Simulation summary

B2 RuTi [Pm-3m] was studied in optB88-vdW, where its elastic constant C44 equals 83.55 GPa, its Poisson's ratio (Hill average) equals 0.293, its longitudinal speed of sound in a polycrystal equals 6.522 km/s, its transverse speed of sound in a polycrystal equals 3.529 km/s and its elastic Debye temperature equals 479.2 K.

Au3Cu5O4 [#5] was studied in PBEsol+U+D3(BJ), where its hole mass (harmonic mean over directions) equals 0.418 m_e.

Within DFT (PBEsol), NiCO3 [R-3c] is found to have a largest spin moment on one atom of 1.542 μB. Experiment gives it an ordered moment of 1.9 μB (for Ni, at 4.5 K, by neutron diffraction, on a powder).

In5N2As3 [C2] was studied in PET-OMat-S+D3(BJ) (machine-learned potential), where its bulk modulus equals 74 GPa.

Within DFT (PBE), ZrMo2NbN4 [Cmmm] is found to have a volume of 10.9 Å³ per atom.

Within rVV10+U, BaSrFeBiO6 [F-43m] (remark: not the ground state) is found to have a largest spin moment on one atom of 3.434 μB.

Within DFT (PBE), NiCuAl2 [#44] is found to have a lattice constant a of 2.774 Å, a lattice constant b of 7.869 Å, a lattice constant c of 4.811 Å, a density of 5.572 g/cm³ and a mean distance to the nearest neighbour of 2.508 Å.

Within SevenNet-l3i5 (machine-learned potential), LaPt5 [#191] (+3% isotropic strain within the (0001) plane) is found to have a volume of 19.8 Å³ per atom. Experimentally, unstrained LaPt5 (P6/mmm) has a volume of 18.42 Å³/atom (diffraction).

A15 Nb3Ga was studied in DFT (PBEsol), where its formation energy equals -0.21 eV per atom.

Hf3Si3N8 [Pm] was studied in PET-OMat-S (machine-learned potential) (remark: without LO-TO splitting), where its highest zone-center phonon frequency equals 977 cm⁻¹.

Ta2VC3 [#71] was studied in DFT (PBEsol), where its lattice constant a equals 3.083 Å, its lattice constant b equals 4.366 Å, its lattice constant c equals 9.232 Å, its density equals 12.00 g/cm³, its mean distance to the nearest neighbour equals 2.158 Å and its shortest distance from C to its first shell of neighbours equals 2.148 Å.

Within MACE-MPA-0 (machine-learned potential), Hf2Si2SeS [#99] (ε_[001] = +1.5%, uniaxial) (remark: without LO-TO splitting) is found to have a highest zone-center phonon frequency of 290 cm⁻¹.